Computed values

With r2SCAN, we obtain for tetragonal MnCo2Ga4 (space group P4/mmm) a ρ of 8.04 g/cc, a cohesive energy of the solid of 3.59 eV per atom and an electronic density of states at the Fermi level N(E_F) of 0.335 per eV per atom.

Calculations on orthorhombic MgHfZn2 (space group Cmcm) with r2SCAN yield a volume of 18.0 Å³ per atom.

Calculations on orthorhombic CoTe2 (space group Pnnm) (compare: elements) with RPBE yield a V_RPBE of 22.76 Å³ per atom, a RPBE enthalpy of formation ΔH_f at 0 K of -0.109 eV per atom and a largest atomic magnetic moment calculated with the RPBE functional of 0.81 μB. In the lab, it shows a volume of 21.60 Å³/atom (diffraction) and a formation enthalpy of -19.5 kcal/mol (measured at 603-723 K, corrected to 298 K with estimated heat capacity change, emf cell).

With r2SCAN+DMFT at 600 K with a fixed double counting, we obtain for Fe6Ni2Al (space group R-3) (double counting: fixed, bands: r2scan, kelvin: 600) a magnetic-ion share of the DMFT DOS at the gap edge where that share is smaller (0 if gapless or if a wide band sets the gap) of 0.00 % and a site-averaged persistent magnetic moment μ_Fe in DMFT of 1.77 μB.

Calculations on the (1 1 2) surface of orthorhombic Hf2Si (space group Fddd) with r2SCAN yield an E_surf of 2.43 J/m2.

Calculations on monoclinic NbAsO3 (space group P2_1) with r2SCAN+rVV10 yield an enthalpy of formation of -2.23 eV per atom.

Calculations on rhombohedral Mg2Be2ON2 (space group R-3m) with r2SCAN yield a K_0 of 188 GPa.

Calculations on orthorhombic MnRhO2(SeO3) (space group Pna2_1) with r2SCAN+U+rVV10 yield a ρ of 5.85 g/cc and a signed distance to the hull of all other phases (positive above) of 35 meV per atom.